First-principles data

- Ce2Fe4SiP3 [P4mm]: DFT (r2SCAN) calculated band gap 0.0 eV
- Mg2V2O5 (magnesium vanadium oxide) [C2/m]: r2SCAN+rVV10 calculated band gap 0.0 eV
- RbPS3 [R3m]: DFT (r2SCAN) calculated band gap 3.0 eV
- RbYSe2 (rubidium yttrium selenide) [R-3m]: hybrid DFT (HSE06) calculated band gap 2.8 eV
- sodium monophosphide [P2_12_12_1]: hybrid DFT (HSE06) calculated band gap 1.6 eV
- SrCa2SnS4 [Pmn21]: hybrid DFT (HSE06) calculated band gap 1.0 eV
- Li3Al2H8(BH4) [P2_1]: evGW0 calculated band gap 9.4 eV
- MnCo2B [Pnma]: DFT (r2SCAN) calculated band gap 0.0 eV
- La-Mg-Co compound LaMgCo4 [F-43m]: DFT (r2SCAN) calculated band gap 0.0 eV
- LiBO2 [Pca21]: GW (G₀W₀@r2SCAN) calculated band gap 11.6 eV; vs observed: LiBO2 (P21/c): optical gap 7.56 eV (vacuum-UV transmission cutoff)
- MgZn2BeTe4 [I-4]: DD-r2SCANH with spin-orbit coupling calculated band gap 2.9 eV
- Li2MnOS [Pmma]: hybrid DFT (HSE06) calculated band gap 2.8 eV
- Ca5SnSb2 (calcium tin antimonide) [Pnma], no spin: r2SCAN+rVV10 calculated band gap 0.4 eV
- BaPd(IO3)4 [P1]: DFT (PBE) calculated band gap 1.9 eV; vs observed: band gap 1.97 eV (UV-vis diffuse reflectance)
- Na2ThF6 [Immm]: hybrid DFT (HSE06) calculated band gap 8.8 eV
- SrLaFeTcO6 [P21]: DFT (r2SCAN) calculated band gap 1.1 eV
- K2ZnO2 (potassium zinc oxide) [Ibam]: hybrid DFT (HSE06) calculated band gap 3.7 eV
- AlWO4 [C2/m]: r2SCANh calculated band gap 2.2 eV
- Ni3Fe2Te2O12 [P1]: DFT (r2SCAN) calculated band gap 1.1 eV
- BaMgZnAs2 (barium magnesium zinc arsenide) [Cmme]: hybrid DFT (HSE06) calculated band gap 0.9 eV
- thallous oxide [R-3m]: hybrid DFT (HSE06) calculated band gap 0.9 eV
- Tl2TeBr2Cl4 [I4/m]: GW (G₀W₀@HSE06) calculated band gap 3.8 eV
- Y3Cu4Ge4 [Immm]: DFT (r2SCAN) calculated band gap 0.0 eV
- Ca2PbMoO6 (calcium lead molybdenum oxide) [Cmcm]: DFT (r2SCAN) calculated band gap 2.2 eV